Within PBE+D3(BJ), a Ga substitutional on Mg in ordered H2Mg0.5Zn0.5O2 (C2/m, No. 12) (1 out of 4) is found to have a lattice constant a of 10.90 Å, a lattice constant b of 3.205 Å, a lattice constant c of 5.585 Å, a mean distance from the doped site to its 6 nearest neighbours of 2.059 Å and a change in volume per atom of 4.204 %.

Within PBE, the (001) surface of CoCu2 (I4/mmm) (5.5 Å film) is found to have a work function of 4.6 eV.

The neutral Ga vacancy in ordered Ga0.5Al0.5P (R3m, No. 160) (vs. pure elements, 28 atoms/cell) was studied in PBE+D3(BJ) (remark: doubtful: it includes the strain energy of another functional's geometry), where its defect formation energy equals 3.1 eV.

A Cd substitutional on In (site 4 of 4) in a sheet of ordered InSe0.75S0.25 (6.25% Cd doping) was studied in r2SCAN (remark: doubtful), where its ionization potential equals 6.2 eV.

A freestanding sheet of ε-MoO3 (1 ML) was studied in SCAN, where its hole mass (harmonic mean over directions) equals 1.172 m_e.

Within r2SCAN+rVV10+SOC, a neutral Sb-on-Ga antisite in In3GaSbP3 (R3m) (32-atom cell, from the pure elements) (remark: doubtful: it includes the strain energy of another functional's geometry) is found to have a defect formation energy of 1.9 eV.

Within PBE+D3(BJ), a freestanding sheet of MoSSe (P63mc, No. 186) (1 ML) is found to have a calculated smallest direct gap of 1.660 eV.

SrCu4As2 (R-3m) was studied in PBE, where its density of states within about 0.4 eV of the Fermi level equals 0.224 states/eV per atom.

SrPd2As2 (I4/mmm) was studied in PBE, where its lattice constant a equals 4.446 Å and its lattice constant c equals 10.38 Å. In the lab, it shows a = 4.383, c = 10.179 Å.

Within HSE06@PBE, Hg2GeO4 (Fddd, No. 70) is found to have a calculated smallest direct gap of 2.073 eV.

The neutral Sc vacancy (site 1 of 3) in ordered Sc0.6In0.2Al0.2N (Imm2, No. 44) (vs. pure elements, 30 atoms/cell) was studied in MACE-MPA-0+D3(BJ) (machine-learned potential), where its defect formation energy equals 7.7 eV.

The neutral Ta vacancy in sulvanite-type Cu3TaSe4 (P-43m, No. 215) (supercell size: 32 atoms) was studied in LDA (remark: doubtful), where its net spin moment of the cell equals 0.000 μB and its largest spin moment on one atom equals 0.000 μB.

Within B3LYP, N substituting for O in ilmenite CdTiO3 (R-3) (16.7% N) (remark: doubtful) is found to have a calculated widest gap near the Fermi level of 2.109 eV. Experimentally, CdTiO3 (R-3) has a band gap of 4.03 eV (film, 174.85 nm, UV-Vis transmission).

Within r2SCAN, Mg2Zn2SnSiO8 (Imm2) is found to have a mean electron mass of 0.31 electron masses.

Within PBEsol, a Sc2GaN3(010) slab (Immm, No. 71) (4.5 Å slab) is found to have a calculated smallest direct gap of 1.391 eV.

a Be3Mn(111) slab (Pm-3m, No. 221) (7.4 Å slab) was studied in r2SCAN (remark: doubtful: it includes the strain energy of another functional's geometry), where its surface energy equals 2.8 J/m².

The (0001) surface of α-quartz SiO2 (P3221) (9.1 Å film) was studied in HSE06@PBE, where its electron affinity equals 4.1 eV. When SiO2 (phase not stated) is measured, the electron affinity is 0.9 eV.

Within revPBE+D3(BJ), ordered Ba0.25Sr0.75SiN2 (Cm, No. 8) (remark: doubtful: it includes the strain energy of another functional's geometry) is found to have an energy of mixing from BaSiN2 and SrSiN2 in the Cmce structure of 10.15 meV/atom.

a NiAl(10-10) slab (R-3m, No. 166) (6.2 Å slab) was studied in EAM (force field), where its surface energy equals 1.7 J/m².

Within PBE, Nb5CN4 (I4/m, No. 87) is found to have a lattice constant a of 7.039 Å, a lattice constant c of 4.414 Å, a density of 8.088 g/cm³, a mean distance to the nearest neighbour of 2.180 Å and a shortest distance between two atoms of 2.160 Å.

A sheet of SnZnSe2 (R3m) (2 layers) was studied in r2SCAN+D3(BJ) (remark: doubtful), where its electron affinity equals 5.9 eV.

Within PBEsol, ordered PbTe0.25Se0.75 (Pm-3m, No. 221) is found to have a lattice constant a of 6.200 Å.

Within PBEsol, CuO (P42/mmc, No. 131) is found to have a density of states within about 0.4 eV of the Fermi level of 0.563 states/eV per atom.

zinc blende Si0.5Ge0.5 (F-43m, No. 216) was studied in PW91, where its volume equals 22 Å³ per atom.

Within PBEsol, ordered In0.5Al0.5N (P3m1, No. 156) is found to have a lattice constant a of 3.307 Å and a lattice constant c of 5.454 Å.

Within AM05, ordered Sn0.25Si0.25Ge0.5 (C2/m, No. 12) (remark: doubtful: it includes the strain energy of another functional's geometry) is found to have an energy of formation of 0.1 eV per atom.

Sb substituting for Pb (next to 5 S and 1 Te) in Pb7S5Te2 (P-1) (1 in 14) was studied in PBE, where its calculated widest gap near the Fermi level equals 0.302 eV and its calculated gap between filled and empty levels equals 0.000 eV.

Within PET-OMat-S+D3(BJ) (machine-learned potential), Al4Sb3P (P-43m) is found to have a highest zone-centre vibration of the computed cell of 370.6 cm⁻¹.

A Ga substitutional on Si (site 2 of 2) in ordered Ge0.25Si0.75O2 (Cmmm, No. 65) (1 out of 6) was studied in PBE, where its lattice constant a equals 6.088 Å, its lattice constant b equals 6.192 Å, its lattice constant c equals 5.549 Å, its mean distance from the doped site to its 6 nearest neighbours equals 1.940 Å and its change in volume per atom equals 3.868 %.

Ti4Fe8Sn3C (Pm-3m, No. 221) was studied in r2SCAN, where its volume equals 13 Å³ per atom.

an ordered Hf0.5Ti0.5Si2(001) slab (P2/c, No. 13) (6.0 Å slab) was studied in PBEsol, where its density of states within about 0.2 eV of the Fermi level equals 0.642 states/eV per atom.

Within PBEsol, Fe2Co2PtNi (Amm2, No. 38) is found to have a net moment of 1.6 μB per atom.